| compound | symmetry | system | theory | atomic volume [Å3/atom] | lab value |
|---|---|---|---|---|---|
| CaLa2VO6 | R-3 | - | HSE06 | 13.2 | - |
| ordered Cs0.5K0.5NbO3 | R3m | - | HSE06 | 14.1 | - |
| HgBe3S2Se2 | Pmm2 | - | rSCAN | 18.3 | - |
| ScAuGe | F-43m | - | r²SCAN | 20.2 | ScAuGe (P63mc): volume = 18.34 Å³/atom (diffraction) |
| NaSnN | P63mc | - | rev-vdW-DF2 | 17.6 | volume = 17.44 Å³/atom (220 K, diffraction) |
| Ca3Ti2O7 | I4/mmm | - | SevenNet-0+D3(BJ) (machine-learned potential) | 12.0 | - |
| HgGaAlS3Se | P1 | under biaxial strain of -2% in the (010) plane | LDA | 21.7 | - |
| MgPt2Ni | C2/m | - | r²SCAN+rVV10 | 13.9 | - |
| Pb2HgS2Se | P1 | - | PET-OMat-S (machine-learned potential) | 28.3 | - |
| In2B3As3Sb2 | Imm2 | at 16 GPa | mBEEF | 17.7 | - |
| ordered Sb2S0.5Se1.5Te | R3m | - | r²SCAN+D3(BJ) | 28.3 | - |
| ZrSi3CGe3 | Pmm2 | - | MACE-MPA-0 (machine-learned potential) | 19.7 | - |